Compound & Symmetry & Method & Remark & Result & lab value \\
\hline
KFePd3O8 & Cm & r²SCAN & - & potassium electric field gradient (V_zz) 3.29 ×10²¹ V/m²; EFG asymmetry (K) 0.36; magnitude of C_Q(K) 4.79 MHz; position of the highest-frequency peak in the potassium NQR spectrum 2.45 MHz; iron electric field gradient (V_zz) -2.34 ×10²¹ V/m²; EFG asymmetry (Fe) 0.22 & - \\
TaMo2O8 & Cm & r2SCAN+U & - & largest local spin moment inside an integration sphere 0.39 Bohr magnetons & - \\
Cs3Y2PuTe6 & C2/m & r2SCAN+rVV10 & - & average Bader charge of Cs 0.76 e; average Bader charge of Y 1.89 e; average Bader charge of Pu 1.63 e; average Bader charge of Te -1.28 e & - \\
Ra2AsBr & R-3m & HSE & - & theoretical energy gap 1.76 eV & - \\
K2Fe(HPO4)(H2PO4)F2 & P21 & r2SCAN+U & - & effective density of states in the valence band at 300 K 1.5e+20 cm⁻³; E(VB) − E(VB−1) in the spin channel of the valence-band maximum 0.01 eV; absolute VBM↑–VBM↓ separation 0.13 eV & - \\
KSc3Cr2O8(OH)6 & R-3m & r²SCAN & - & electron density-of-states effective mass 20 m₀; conduction-band effective DOS at 300 K 2.2e+21 cm⁻³; energy separation to the next conduction band 0.00 eV; m_h 2.6 m₀; hole DOS mass m_dh 6.9 m₀; effective density of states in the valence band at 300 K 4.6e+20 cm⁻³ & - \\
Ba2SmCu3O6 & P4/mmm & r2SCAN shifted to the HSE06 gap & - & zero-frequency electronic refractive index 2.19; high-frequency dielectric constant 4.82; n at 589 nm 2.32; zero-frequency electronic birefringence Δn(0) 0.313; 589 nm birefringence 0.424; optical absorption edge at 1 μm⁻¹ (direct transitions only) 2.88 eV & - \\
Sr2V(PO4)3 & C2/c & r²SCAN & - & electron effective mass m_e* along the c direction 1.2 m₀ & - \\
Hf3O & R-3c & r²SCAN & metallic, and in good metals electrons carry most of the heat & κ_e (Wiedemann–Franz, 300 K) 15 W/(m K); K/μ 1.87; longitudinal sound velocity v_L 4.50 km s⁻¹; S-wave velocity V_S 2.52 km s⁻¹; Debye sound velocity v_D 2.80 km s⁻¹; Θ_D 323 K; κ_L,min 0.80 W/(m K) & - \\
AgSbH2F8 & P-1 & r2SCAN+rVV10 & - & enthalpy of formation -2.02 eV/atom & - \\
VPd3 & P6_3/mmc & r²SCAN & metallic, and in good metals electrons carry most of the heat & K/μ 3.04; longitudinal sound velocity v_L 5.03 km s⁻¹; S-wave velocity V_S 2.41 km s⁻¹; Debye sound velocity v_D 2.71 km s⁻¹; Θ_D 330 K; κ_L,min 0.92 W/(m K) & VPd3 (I4/mmm): longitudinal speed of sound 5.137 km/s (polycrystal, ultrasonic), transverse speed of sound 2.66 km/s (by ultrasonic measurement, on a polycrystal) \\
Ba2TiNbO6 & Fm-3m & r2SCAN+U & - & imaginary part of the interband dielectric function at 0.5 eV 0.65; imaginary part of the interband dielectric function at 0.75 eV 0.18; imaginary part of the interband dielectric function at 1 eV 0.07; imaginary part of the interband dielectric function at 1.25 eV 0.03; imaginary part of the interband dielectric function at 1.5 eV 0.04; imaginary part of the interband dielectric function at 2 eV 0.05 & - \\